Calculated properties

- Ti2RuSi2 (Immm), +1.6% biaxial strain in the (001) plane: PET-OMat-S (machine-learned potential) wavenumber of the lowest-lying optical phonon at the Brillouin zone centre (negative if imaginary) 133.0 cm⁻¹
- SnSi₂ (I4̄m2, no. 119), +1% biaxial strain in the (001) plane: PBEsol on HSE06 bands+SOC one-third of the trace of the hole mobility tensor at 300 K 1859 cm²/(V s), average hole drift mobility in the plane of strain at 300 K 1926 cm²/(V s)
- BaCuAlSi₂ (I4̄m2, no. 119), -0.8% uniaxial strain along [001]: PBEsol atomic volume 19 Å³ per atom
- tetragonal tungsten trioxide (P4/ncc, no. 130), +3% uniaxial strain along [110]: r2SCAN atomic volume 14 Å³ per atom [experiment: unstrained WO3 (P4/ncc): volume 13.74 Å³/atom (diffraction)]
- CrW₂CN₂ (C2, no. 5), at 5 GPa: PBEsol+SOC near-Fermi-level density of states (DOS, window half-width ≈ 0.2 eV) 0.468 states/eV per atom, maximum site-projected spin moment 1.030 μ_B, largest single-atom μ_orb (magnitude) 0.021 μ_B
- YAgSe2 (P3m1), on the lattice of YAgS2: LDA computed direct band gap 1.681 eV
- Pb₂BiNbO₆ (P4/mmm, no. 123): WC computed VBM–CBM gap 0.0 eV
- Ge₅Si₃ (Cm, no. 8): r²SCAN+rVV10 atomic volume 21 Å³ per atom
- LaZn (Imma, no. 74): PET-MAD-S 1.6 (machine-learned potential) atomic volume 25 Å³ per atom [experiment: LaZn (Pm-3m): volume 26.37 Å³/atom (diffraction)]
- CeAu₂Mg (Fm3̄m, no. 225): LDA (remark: doubtful: the average over energy may be far from the value at the Fermi level itself, and can even change the other way) near-Fermi-level density of states (DOS, window half-width ≈ 0.2 eV) 2.205 states/eV per atom
- MgAuCu₂ (I4/mmm, no. 139): r2SCAN room-temperature resistivity 4 μΩ-cm
- CdSbO₂Cl (P2₁/m, no. 11): r2SCAN static k value 14
- YSc₂Al₃N₆ (P3̄m1, no. 164): PBEsol bulk modulus K 217 GPa
- TaNb₂Au₆ (R3̄m, no. 166), at 6 GPa: PET-MAD-S 1.6 (machine-learned potential) (remark: without LO-TO splitting) highest-frequency Γ mode without LO–TO splitting 206 cm⁻¹
- Hf₂OSe (R3m, no. 160): PBEsol wavenumber of the lowest-lying optical phonon at the Brillouin zone centre (negative if imaginary) 93.59 cm⁻¹
- Ti3AgGa2 (P4/mmm): r2SCAN crystal density 6.818 g/cm³, mean nearest-neighbour (NN) spacing 2.772 Å, a-axis length 2.818 Å, cell length c 11.99 Å, mean distance between the Ti site and its first-shell neighbors 2.944 Å
- CuCdGaSe₃ (Cm, no. 8): HSE06 atomic volume 24 Å³ per atom
- VNb3CN3 (P3m1): BLYP (remark: doubtful: it includes the strain energy of another functional's geometry) enthalpy of formation -1.0 eV/atom
- La₂PTe (R3̄m, no. 166): LDA near-Fermi-level density of states (DOS, window half-width ≈ 0.2 eV) 0.385 states/eV per atom, avg. Fermi velocity vF 6.020 10⁵ m/s
- MgZn2SSe2 (I-4m2): r2SCAN CBM effective mass 0.18 m₀
- Rb₂NaLiS₂ (P4̄m2, no. 115): SevenNet-l3i5 (machine-learned potential) bulk modulus K 23 GPa
- MoNi₂ (Fd3̄m, no. 227): HSE06 (remark: doubtful: a missing or small moment may come from starting with too little spin, or none) enthalpy of formation 0.2 eV/atom
- W₃S₈O (Cmmm, no. 65), at 2 GPa: r²SCAN+SOC near-Fermi-level density of states (DOS, window half-width ≈ 0.4 eV) 0.476 states/eV per atom
- Zn3PdAg (C2/c), on the lattice of Ni3PdAg: PBEsol near-Fermi-level density of states (DOS, window half-width ≈ 0.2 eV) 0.270 states/eV per atom